compound; space group; case; functional; remark; calculated smallest direct gap [eV]; experiment
B3N2As; Cm; on the lattice of B3N2P; GW (G₀W₀@PBE); -; 2.198; -
monoclinic ordered CuIn0.75Ga0.25O2; P2/m, no. 10; at 3 GPa; r2SCAN0; -; 2.989; -
trigonal ordered Cd0.8Hg0.2Te; P3m1, no. 156; -; DFT-PBEsol; doubtful: the gap is so narrow that the bands may be crossed or inverted; 0.129; Cd0.8Hg0.2Te (alloy, F-43m): band gap = 1.05 eV (300 K, optical transmission)
trigonal ordered MgBr1.5I0.5; P3m1, no. 156; -; DFT (LDA); -; 2.725; -